Calculated properties

At the r2SCAN level, lithium indium double tungstate (C2/c, no. 15) shows a net magnetic moment μ of 0.00 μB/atom. According to r2SCAN, Pd6SiTe2 (P-62m, no. 189) has a net magnetic moment μ of 0.00 μB/atom. At the r2SCAN level, CaHf11N16Rb2 (P2_1/c, no. 14) shows a net magnetic moment μ of 0.00 μB/atom. At the r2SCAN+rVV10 level, SrC6 (P63/mmc) shows a mean atomic volume of 11.3 Å³/atom. According to optB86b-vdW, 6R-tantalum(IV) selenide (R3m, no. 160) has an enthalpy of formation of -0.81 eV atom⁻¹. At the rev-vdW-DF2 level, BCl2Ti2 (R-3m, no. 166) shows a density of 3.66 g/cc, an E_compound − E_competing phases of 20 meV per atom and a DOS at E_F of 0.30 per eV per atom. At the r2SCAN level, dihafnium sulfide (P6_3/mmc, no. 194) shows an enthalpy of formation of -1.05 eV atom⁻¹. According to r2SCAN+U, with Eu²⁺ and U = 5 eV, Cd2EuSb2 (P-3m1, no. 164) (U: 5, valence: 2) has an energy position of the topmost occupied 4f state from r²SCAN+U of -2.0 eV and a r2SCAN+U energy of the lowest unoccupied 4f state of 8.4 eV. According to PBEsol, InSe: monolayer InSe with 3 O and 1 Se added, structure a10cf1 has a net change in energy since the start of -5.71 eV. According to r2SCAN, SnNbS2 (P-6m2) has a density of 5.19 g/cc, an E_compound − E_competing phases of 79 meV per atom, an E_coh of 4.81 eV atom⁻¹ and a DOS at E_F of 0.51 per eV per atom. When SnNbS2 (P63/mmc) is measured, the density is 5.51 g/cm³ (X-ray density, X-ray powder diffraction). At the r2SCAN+rVV10 level, Al2MgSe4 (I-4, no. 82) shows an enthalpy of formation of -1.15 eV atom⁻¹. At the r2SCAN level, CuNiP (F-43m, no. 216) shows a net magnetic moment μ of 0.00 μB/atom. At the a hybrid's calculation of manganese's light (HSE06 ΔSCF on r2SCAN+U's structure, scaled to measurement) level, barium zinc fluoride (Cmc2_1, no. 36) shows a Mn²⁺ emission energy of 1.90 eV. At the r2SCAN+rVV10 level, rubidium tin tribromide (P4/mbm, no. 127) shows a density of 4.02 g/cc, an E_compound − E_competing phases of 38 meV per atom and an E_coh of 3.05 eV atom⁻¹. According to r2SCAN+rVV10, actinium mononitride (1 0 0) (Fm-3m, no. 225) has an ionization potential (IP) of 2.66 eV. According to PBEsol, defect structure 312794 in 4H-SiC (Δn_O = +3, Δn_C = −1, q = +2) has a net change in energy since the start of -0.74 eV. At the r2SCAN level, AuRh5Zn4 (P4/mmm, no. 123) shows a density of 11.69 g/cc, an E_compound − E_competing phases of 69 meV per atom, an E_coh of 3.91 eV atom⁻¹ and a DOS at E_F of 0.89 per eV per atom. At the r2SCAN+rVV10 level, Cs2Cu4O3 (1 0 0) (C2/m, no. 12) shows an ionization potential (IP) of 2.30 eV. At the PBE level, rock-salt scandium(III) nitride (Fm-3m, no. 225) shows a net magnetic moment μ of 0.00 μB/atom. According to r2SCAN, AuCaSi (Imm2, no. 44) has a net magnetic moment μ of 0.00 μB/atom. According to HSE06, CdCsTe3Y (Cmcm, no. 63) has a calculated band gap E_g of 2.24 eV. According to r2SCAN, Al4EuLa (F-43m, no. 216) has an enthalpy of formation of -0.50 eV atom⁻¹. According to r2SCAN, Ge in the Si(001) surface at a strain of −1% and Sb chemical potential Δμ = −0.37 eV has a specific surface energy of 0.706 J m-2, a phase-boundary distance of 0.68 eV and a segregation energy ΔE_seg of -0.0466 eV. According to PBEsol, Si: silicon with 1 Al and 1 F added, in charge state +1, structure 411d47 has a net change in energy since the start of 0.31 eV.